DFT results

Calculations on a freestanding sheet of AgBiPCl (in-plane εxx = εyy = +2%) with rSCAN (remark: doubtful) yield an E_vac − E_VBM of 4.3 eV.
With rSCAN, we obtain for a freestanding sheet of MnBiGaTe₄ a calculated band-gap energy of 0.0 eV.
Calculations on GaBNSb (P3m1, trigonal) ([112̄0]–[11̄00] shear strain: +3.6%) with PET-OMat-S (machine-learned potential) yield an E(ε) − E(0) of 3.640 meV atom⁻¹ and a shearing stress (τ) of 2.114 GPa.
With CHGNet 0.3.0 (machine-learned potential), we obtain for Cr₂GeO₄F₂ (Pnma, orthorhombic) (remark: not the ground state) a polycrystalline shear modulus in the Voigt-Reuss-Hill approximation of 37.46 GPa, an E_VRH of 97.14 GPa, a ν_VRH of 0.296, a polycrystalline longitudinal sound velocity of 5.419 km s⁻¹, a transverse acoustic velocity vT in polycrystalline form of 2.915 km s⁻¹ and a Debye temperature ΘD from the average sound velocity of 427.3 K.
With PBEsol, we obtain for HfZrNb2Si4 (Pmmm) a mass density of 7.214 g cm⁻³, a ⟨dNN⟩ of 2.627 Å, a lattice parameter a of 3.695 Å, a b-axis length of 4.658 Å, a lattice parameter c of 7.594 Å and a mean distance between the niobium site and the 12 closest atoms of 2.847 Å.
With HSE06, we obtain for w-AlN a calculated band-gap energy of 5.7 eV. In the lab, AlN (P63mc) shows a band gap of 6.1 eV.
Calculations on Na2S3 (Cmc21) with r²SCANh yield a calculated minimum vertical band gap of 2.302 eV.
With LDA, we obtain for Sr₂SBr₂ (Ibam, orthorhombic) (remark: doubtful: it relaxed to a cell whose proportions differ from the given one's by over 8%) an orientationally averaged effective hole mass (harmonic average) of 1.103 m_e.
With LDA, we obtain for InVGe2 (R3m) (remark: doubtful: it includes the strain energy of another functional's geometry) a ΔEf of 0.3 eV atom⁻¹.
With optB88-vdW, we obtain for WTiS₃Se (P3m1, trigonal) a DOS near EF (about ±0.2 eV) of 0.283 states/eV per atom.
Calculations on Ti3NiSi4 (Pm) (-3% biaxial strain in the (100) plane) with PBEsol yield a V/N of 13 Å3/atom.
Calculations on PtFe₂ (P3̄m1, trigonal) with PBEsol (remark: doubtful: it includes the strain energy of another functional's geometry) yield a ΔEf of 0.0 eV atom⁻¹.
Calculations on CrZrN₂Cl (F222, orthorhombic) (using the VZrN₂Cl cell parameters) with PBEsol yield a magnetic moment of 0.0 Bohr magnetons per atom.
With PBEsol, we obtain for Fe₂Co₃Ga (P4/mmm, tetragonal) a magnetic moment of 1.6 Bohr magnetons per atom.
Calculations on TiS (P-6m2) with GFN1-xTB (tight binding) yield a DOS near EF (about ±0.2 eV) of 2.015 states/eV per atom and an average electron speed at the Fermi level of 0.616 10⁵ m/s.
Calculations on In₃Al₂BN₆ (Cm, monoclinic) with HSE06@PBE yield a calculated band-gap energy of 2.0 eV.
Calculations on hexagonal Rb3Sb (P63/mmc) (+2.4% biaxial strain in the (0001) plane, other dimensions held) with PBE0@PBE yield a calculated minimum vertical band gap of 1.305 eV. When unstrained Rb3Sb (β, Fm-3m) is measured, the band gap is 1.0 eV.
Calculations on a freestanding sheet of GeSb₂SeTe₃ with HSE06@PBE yield a calculated band-gap energy of 0.5 eV.
With RPBE, we obtain for bcc W a V/N of 16 Å3/atom. Measurements on W (Im-3m) find a volume of 15.85 Å³/atom (298 K, diffraction).
With PET-OMat-S (machine-learned potential), we obtain for In5GaN6 (P31m) a ΔEf of 0.0 eV atom⁻¹.
With PET-OMat-S (machine-learned potential), we obtain for MnPtCu (P3m1, trigonal) (remark: not the ground state) a minimum optical phonon frequency ω_min at the Γ point (imaginary modes negative) of 73.82 cm⁻¹.
Calculations on Hf₃ZrO₈ (I4̄2m, tetragonal) (using the Hf₃TiO₈ cell parameters) with r²SCAN+SOC yield a calculated band-gap energy of 5.1 eV.
With GW (G0W0@LDA), we obtain for antifluorite Na₂O ((110) plane strained biaxially by +2.4%, remaining dimensions unchanged) a calculated band-gap energy of 3.7 eV.
Calculations on B2 LiBr with PET-OMAD-S+D3(BJ) (machine-learned potential) yield an energy relative to the rock-salt phase of 280.5 meV atom⁻¹.
With HSE06, we obtain for GaAlAs2 (C222) (+3% biaxial strain in the (010) plane) a calculated band-gap energy of 1.3 eV.
Calculations on Co₄GeSi₃ (P2₁, monoclinic) (under uniaxial strain of +1.2% in the [010] direction) with PBEsol yield a V/N of 12 Å3/atom.
Calculations on TiZr₅N₆ (C2/m, monoclinic) with PET-MAD-S 1.6 (machine-learned potential) yield a polycrystalline shear modulus in the Voigt-Reuss-Hill approximation of 133.4 GPa, an E_VRH of 331.1 GPa, a ν_VRH of 0.241, a polycrystalline longitudinal sound velocity of 7.523 km s⁻¹, a transverse acoustic velocity vT in polycrystalline form of 4.394 km s⁻¹ and a Debye temperature ΘD from the average sound velocity of 637.7 K.
Calculations on rutile HfO₂ with PBEsol yield a V/N of 12 Å3/atom. In the lab, HfO2 (P21/c) shows a volume of 11.53 Å³/atom (diffraction).
Calculations on Pb4C3Ge (P-43m) (-0.75% uniaxial strain along [110]) with PET-MAD-S 1.6 (machine-learned potential) yield a V/N of 22 Å3/atom.
Calculations on nichromite (NiCr₂O₄) (+3% (001) biaxial strain) with PBEsol yield a magnetic moment of 0.6 Bohr magnetons per atom. Experimentally, unstrained NiCr2O4 (spinel, Fd-3m) has a saturation moment per atom of 0.0457 μB.
Calculations on Ru₃Rh (Pm3̄m, cubic) with PBEsol+SOC yield a DOS near EF (about ±0.2 eV) of 0.947 states/eV per atom and an average electron speed at the Fermi level of 6.255 10⁵ m/s.
With GFN1-xTB (tight binding), we obtain for WMoS₂Se₂ (P6̄m2, hexagonal) (remark: doubtful: it relaxed to a cell whose proportions differ from the given one's by over 8%) a bulk modulus B0 of 56 GPa.